Simulation summary

Formula; Space group; System; expt.; Theory; Remark; Result
TiAgZn₂; Fm3̄m, No. 225; -; -; r2SCAN; -; volume 15.2 Å³/atom
In₃AlNAs₃; Pmm2, No. 25; at 2 GPa; -; r2SCAN; -; volume 22.3 Å³/atom
PbBr2; P42/mnm; -; PbBr2 (Pnma): optical gap = 3.93 eV (8 K, two-photon excitation spectroscopy); DD-r²SCANH; -; calculated band gap 4.00 eV
aluminium selenide (Al₂Se₃); R3̄, No. 148; -; Al2Se3 (wurtzite, P63mc): band gap = 3.1 eV (298 K); r2SCAN; -; calculated smallest direct gap 1.799 eV
NaLaAuAs; F-43m; -; -; PET-OMat-S (machine-learned potential); -; formation energy -0.83 eV/atom
Hf₃Au; Pm3̄n, No. 223; -; -; r²SCAN+rVV10; -; calculated band gap 0.00 eV
YTaAs; I4/mmm, No. 139; -; -; optB88-vdW; -; density of states within about 0.2 eV of the Fermi level 0.655 states/eV per atom
Ba5Ga; P4/mmm; -; -; MACE-MPA-0 (machine-learned potential); -; formation energy -0.11 eV/atom
Pt₂CuIn; I4/mmm, No. 139; -; -; PBEsol; -; volume 15.2 Å³/atom
ordered K₂Sn₀.₅Ge₀.₅SeTe; Pm, No. 6; -; -; PBEsol; -; "lowest optical phonon at the zone centre (negative if imaginary) 40.59 cm⁻¹; mean electronic relative permittivity 6.836; long-wavelength refractive index (mean over directions) 2.615"
Ni₅Al; Cmmm, No. 65; -; -; MACE-MPA-0 (machine-learned potential); -; formation energy -0.27 eV/atom
SrCuSeF; P4/nmm; +1% uniaxial strain along [110]; -; HSE06; -; mean transverse strain -0.351 %
Ir₄Ga₃Zn; P4/mmm, No. 123; -; -; PBEsol; -; volume 13.6 Å³/atom
KSc₂BiO₆; R3, No. 146; at 8 GPa; -; PBEsol; -; volume 12.6 Å³/atom
Cs4SSe; P4/mmm; -; -; evGW@r²SCAN; -; calculated smallest direct gap 3.897 eV
ordered In₀.₂Ga₀.₆Al₀.₂As; R3m, No. 160; -; -; SevenNet-l3i5 (machine-learned potential); -; "shear modulus (Hill average) 27.97 GPa; Young's modulus (Hill average) 72.14 GPa; elastic constant C11 97.87 GPa; elastic constant C12 37.68 GPa; elastic constant C13 34.86 GPa; elastic constant C33 103.6 GPa"
KNbO₂; R3m, No. 160; -; -; vdW-DF-cx; -; volume 12.6 Å³/atom
EuCuGe₃; I4mm, No. 107; -; -; HSE06; -; calculated band gap 0.00 eV
Pt₂AgAu₅; I4/mmm, No. 139; -1% uniaxial strain along [110]; -; EAM (force field); -; volume 16.3 Å³/atom
4Hb-tantalum(IV) sulfide; -; -; TaS2 (Fmm2): volume = 35.06 Å³/atom (diffraction); HSE06+D3(BJ); -; volume 17.8 Å³/atom
Lu₄S₃O₄; Amm2, No. 38; -; -; optB88-vdW; -; electron effective mass 0.33 m_e
SrCa₂Au₃; P4/mmm, No. 123; -; -; HSE06; -; calculated band gap 0.00 eV
CsRb₂Ir₃Te₆; Cm, No. 8; -; -; r2SCAN; doubtful; electron effective mass 0.29 m_e
Zn4Al3GaP4O4; P1; -; -; r2SCAN; -; mean distance from Al to its nearest neighbour 1.805 Å
SbAlO₂S; P4mm, No. 99; -; -; LDA; doubtful: the cell is unstable against strain in DFT; "shear modulus (Hill average) 34.18 GPa; Young's modulus (Hill average) 93.64 GPa; elastic constant C11 234.1 GPa; elastic constant C12 133.1 GPa; elastic constant C13 68.25 GPa; elastic constant C33 140.1 GPa"
HfTi₂Pt₉; P3̄m1, No. 164; -; -; vdW-DF-C09; doubtful: it includes the strain energy of another functional's geometry; formation energy -0.96 eV/atom
ordered Hf₀.₂₅Zr₀.₂₅Ti₀.₅NiGe; Pm, No. 6; -; -; PET-MAD-S 1.6 (machine-learned potential); -; volume 15.7 Å³/atom
FeSi-type ruthenium monosilicide; -; -; a = 4.73 Å (FeSi type (B20)), density = 8.25 g/cm³ (FeSi type); HSE06; -; "lattice constant a 4.683 Å; density 8.351 g/cm³; mean distance to the nearest neighbour 2.362 Å; shortest distance from Ru to its first shell of neighbours 2.362 Å; longest distance from Ru to its first shell of neighbours 2.868 Å"
Ti3Ir2Pt; P4/mmm; -2.4% biaxial strain in the (001) plane; -; PBEsol; -; lowest optical phonon at the zone centre (negative if imaginary) 67.83 cm⁻¹
Ta₂VCo₃; R3̄m, No. 166; -; -; PET-OMat-S (machine-learned potential); -; "shear modulus (Hill average) 95.91 GPa; Young's modulus (Hill average) 249.7 GPa; elastic constant C11 361.4 GPa; elastic constant C12 128.6 GPa; elastic constant C13 136.5 GPa; elastic constant C33 361.7 GPa"
ordered Ga₀.₂₅Al₀.₇₅; C2/m, No. 12; -; -; HSE12s+SOC; -; calculated band gap 0.00 eV
TaMo₂C₃; P6̄m2, No. 187; -; -; PBEsol; -; "lattice constant a 2.932 Å; lattice constant c 16.96 Å; density 10.76 g/cm³; mean distance to the nearest neighbour 2.187 Å"